When YAcGaN₃ [C2/c] is calculated with r2SCAN+rVV10, the mass density is 7.81 g/cm3, the energy above the convex hull of competing phases is 102 meV atom⁻¹ and the cohesive energy is 5.57 eV per atom.
We ran r²SCAN on Cs₃TiS₃ [Cmce] and found that its G-modulus is 6 GPa and its modulus of elasticity is 17 GPa.
When Ba₈Ga₄HfTiTe₂O₂₄ [C2/m] is calculated with HSE, the theoretical energy band gap is 2.8 eV.
We ran r2SCANh on Ca₂₃HgSb₈(BO₃)₈ [P3] and found that its mean atomic volume is 18 Å³ per atom.
We ran r2SCAN+rVV10 on CuInSe₂ [P3m1] and found that its total magnetic moment per atom is 0.0 μB/atom.
When beta-LiPb is calculated with r²SCAN, the formation energy from the elements is -0.3 eV per atom. In experiments on it, the formation enthalpy is -61.2 kJ/mol (β-brass type, 298 K).
We ran HSE on realgar (As₄S₄) [P2₁/c] and found that its theoretical energy band gap is 2.5 eV. In experiments on As4S4 (P21/c), the band gap is 2.4 eV (single crystal, photoconductivity threshold).
We ran GGA-PBEsol on W₂Os₃Ir₃ [P2₁/m] and found that its G-modulus is 231 GPa and its modulus of elasticity is 578 GPa.
When Li₂ZnSi₂Te₂Se₄ [P1] is calculated with HSE, the theoretical min. direct gap is 2.78 eV and the theoretical Eg (with SOC) is 2.37 eV.
When the (112) surface of LaB₂C₂ [P4/mbm] is calculated with r2SCAN+rVV10, the E_vac − EF is 2.3 eV.
When NbPS [Immm] (compare: mixture) is calculated with RPBE against the same mixture, the RPBE reaction energy for formation from the competing phases is 76 meV atom⁻¹.
We ran r²SCAN on TaVSiO7 [P213] and found that its G-modulus is 48 GPa and its modulus of elasticity is 126 GPa.
When Ca2ScSbN4 [P4122] is calculated with r2SCAN+rVV10, the formation energy from the elements is -1.1 eV per atom.
When the (213) surface of TiCdAl₂As₄ [I4̄] is calculated with r²SCAN, the surface energy is 0.9 J/m^2.
When Tl₂HfO₃ [Pnma] is calculated with r²SCAN, the bulk elastic modulus is 15 GPa.
When the (001) surface of Nb₃CN₄ [P4₂/n] is calculated with r²SCAN, the surface energy is 0.1 J/m^2.
When Fe13Al [P4/mmm] is calculated with r²SCAN, the G-modulus is 62 GPa and the modulus of elasticity is 167 GPa.
When CaLa₄Si₃O₁₃ [P3̄] is calculated with HSE, the theoretical energy band gap is 6.4 eV.
When CsTlZrF₈ [C2/c] is calculated with r²SCAN, the EST(h⁺) is 1.82 eV and the STH level depth is 3.87 eV.
When a dilute Cu solute in Ti2TaNbC4 [P63mc] is calculated with r²SCAN, the Cu solution energy E_sol is 2.43 eV, the enthalpy of solution of Cu at saturation is 2.43 eV, the Cu solute misfit volume ΔV is -1.7 Å³ and the enthalpy of solution at saturation relative to that from the pure element is 0.00 eV.
When the (110) surface of LiCaCu₂Al₂ [Cmmm] is calculated with GGA-PBEsol, the surface energy is 1.1 J/m^2.
We ran r²SCAN on YScGa [I4/mmm] and found that its formation energy from the elements is -0.6 eV per atom.
We ran r²SCAN on Ba₃Al₄Sb₂Si₄O₂₂ [P3̄] and found that its bulk elastic modulus is 90 GPa.
We ran r²SCAN on B2CS [I-42d] and found that its mass density is 3.09 g/cm3, its energy above the convex hull of competing phases is 75 meV atom⁻¹ and its cohesive energy is 5.96 eV per atom.
We ran r²SCAN on Ba₃Y₂MoO₉ [Immm] and found that its theoretical energy band gap is 1.7 eV.
We ran r²SCAN on rock-salt InTe and found that its theoretical energy band gap is 0.0 eV. Measurements on InTe (tetragonal TlSe-type, I4/mcm) find a band gap of 0.4 eV (77 K, scanning tunnelling spectroscopy).
We ran r2SCAN+rVV10 on chalcopyrite CuAlS2 [I-42d] and found that its mean atomic volume is 18 Å³ per atom. Experiment gives it a volume of 18.57 Å³/atom (diffraction).
When TaI3Br [C2/m] is calculated with HSE, the formation energy from the elements is -0.6 eV per atom.
When a hydrogen interstitial defect in Li₂HgGeO₄ [Pmn2₁] is calculated with the study of a defect (r2SCAN, against HSE06's band edges), the formation energy of the defect with the Fermi level at mid-gap, under growth conditions that favour it is 0.12 eV.
We ran r²SCAN on BaGa₂ZrO₆ [P1̄] and found that its formation energy from the elements is -2.8 eV per atom.
When Th₅N₄H₈ [P1̄] is calculated with r²SCAN, the theoretical energy band gap is 1.7 eV.
We ran r²SCAN on the (10-11) surface of Pd3Te2 [R32] and found that its E_vac − EF is 4.7 eV.